DFT results

[PBE] HfMoFe2Sb2 [No. 160], +1.5% biaxial strain parallel to (0001), zero out-of-plane strain: calculated band gap = 0.41 eV
[GFN1-xTB (tight binding)] PbSi4C5 [No. 156]: calculated band gap = 1.59 eV
[PBE+D3(BJ)] SnPtS2Se2 [No. 10]: calculated band gap = 0.29 eV
[r2SCAN+D3(BJ)] Cu2S [No. 63]: calculated band gap = 0.00 eV; vs experimental value: Cu2S (chalcocite, orthorhombic): band gap = 1.2 eV (direct)
[PBE+SOC] ScGaN2 [P3m1], on the lattice of AlGaN2: calculated band gap = 3.09 eV
[r2SCAN+rVV10] rock-salt LuS [Fm-3m]: calculated band gap = 0.00 eV
[GW (G0W0@PBE)] B1 AgCl, +2.4% biaxial strain parallel to (111), zero out-of-plane strain: calculated band gap = 2.32 eV; vs experimental value: unstrained AgCl (Fm-3m): band gap = 3.0 eV
[r²SCAN] NdMn2Si2 [I4/mmm], -2% uniaxial strain along [001]: calculated band gap = 0.00 eV
[LDA] wurtzite CuI: calculated band gap = 1.69 eV; vs experimental value: CuI (F-43m): band gap = 2.9 eV (298 K, direct)
[PBEsol] ScGaO3 [No. 12]: calculated band gap = 3.83 eV
[HSE06] Mg6SiO8 [No. 186]: calculated band gap = 1.88 eV
[PBEsol] Pt2SiO4 [No. 227] (remark: doubtful): calculated band gap = 0.00 eV